With r²SCAN+rVV10, we obtain for triclinic Co(SCN)₂ [P-1] a computed band gap of 0.64 eV. As measured, Co(SCN)2 (C2/m) has a band gap of 3.2 eV (powder, diffuse reflectance).